First-principles data

HSE06 run on mercury bismuth phosphide (HgBiP) (space group R3m, #160) (remark: doubtful: it relaxed to a cell whose proportions differ from the given one's by over 8%; without LO-TO splitting) finished: ω_max(Γ) = 315 cm-1
HSE06 run on InAl2As2Sb (space group Cm, #8) (remark: without LO-TO splitting) finished: ω_max(Γ) = 354 cm-1
SevenNet-0 (machine-learned potential) run on InSb2Al2P5 (space group C2221) (remark: without LO-TO splitting) finished: ω_max(Γ) = 371 cm-1
r2SCAN+D3(BJ) run on C8O4Te2 (space group Pnnm, #58), biaxially strained by +1% in the (001) plane (remark: without LO-TO splitting) finished: ω_max(Γ) = 1829 cm-1
PET-MAD-S 1.6 (machine-learned potential) run on BaPbPCl (space group R3m, #160) (remark: without LO-TO splitting) finished: ω_max(Γ) = 251 cm-1
MACE-MPA-0 (machine-learned potential) run on Hg2ZnSeTe2 (space group P3m1, #156) (remark: without LO-TO splitting) finished: ω_max(Γ) = 161 cm-1
SevenNet-l3i5 (machine-learned potential) run on Pb3Mg3S2Se4 (space group P-3m1) (remark: without LO-TO splitting) finished: ω_max(Γ) = 258 cm-1
HSE06 run on intermetallic Mg2Pt2ZnIn (space group P-4m2, #115) (remark: without LO-TO splitting) finished: ω_max(Γ) = 274 cm-1
MACE-MPA-0 (machine-learned potential) run on Ba2SiO2S2 (space group P21/m) (remark: without LO-TO splitting) finished: ω_max(Γ) = 880 cm-1
PBEsol run on BaSrCu2S2F2 (space group P4mm) (remark: without LO-TO splitting) finished: ω_max(Γ) = 307 cm-1
EAM (force field) run on intermetallic Pt2PdNi3 (space group P3m1, #156) (remark: without LO-TO splitting) finished: ω_max(Γ) = 276 cm-1
HSE06+D3(BJ) run on C36H30N4 (space group P-1, #2), under an applied pressure of 2 GPa (remark: without LO-TO splitting) finished: ω_max(Γ) = 3285 cm-1
r2SCAN+D3(BJ) run on Ba2N (dibarium nitride) (space group R-3m, #166) (remark: without LO-TO splitting) finished: ω_max(Γ) = 340 cm-1
PET-OMAD-S (machine-learned potential) run on intermetallic V4Re3 (space group I4/mmm, #139) (remark: without LO-TO splitting) finished: ω_max(Γ) = 329 cm-1
MACE-MPA-0+D3(BJ) (machine-learned potential) run on Ca2SiTe4 (space group P21/m, #11) (remark: without LO-TO splitting) finished: ω_max(Γ) = 355 cm-1
r²SCAN run on Au4GeSb3 (space group Pm-3m) (remark: without LO-TO splitting) finished: ω_max(Γ) = 144 cm-1
PET-OMat-S (machine-learned potential) run on titanium molybdenum vanadium nitride (TiMo3V2N6) (space group P3m1, #156) (remark: without LO-TO splitting) finished: ω_max(Γ) = 590 cm-1
SevenNet-0 (machine-learned potential) run on zirconium titanium selenide (Zr4TiSe5) (space group C2/m, #12) (remark: without LO-TO splitting) finished: ω_max(Γ) = 219 cm-1
PET-OMat-S (machine-learned potential) run on SrZrSeO6 (space group P312, #149) (remark: without LO-TO splitting) finished: ω_max(Γ) = 656 cm-1
LDA run on Ca2CdO2I2 (space group C2/m, #12) (remark: without LO-TO splitting) finished: ω_max(Γ) = 534 cm-1
r²SCAN run on HfSiO4 (space group F-43m), +2.4% uniaxial strain along [110], other dimensions held (remark: without LO-TO splitting) finished: ω_max(Γ) = 1048 cm-1; vs measured: unstrained HfSiO4 (I41/amd): highest zone-centre phonon = 1018 cm⁻¹ (Raman spectroscopy)
r2SCAN+D3(BJ) run on C10H12Br2CuN4O2 (space group P-1, #2) (remark: without LO-TO splitting) finished: ω_max(Γ) = 3223 cm-1
PET-OMAD-S (machine-learned potential) run on V3Pt4 (space group I4/mmm) (remark: without LO-TO splitting) finished: ω_max(Γ) = 289 cm-1
PBEsol run on CsKGe2P2 (space group P3m1, #156) (remark: without LO-TO splitting) finished: ω_max(Γ) = 349 cm-1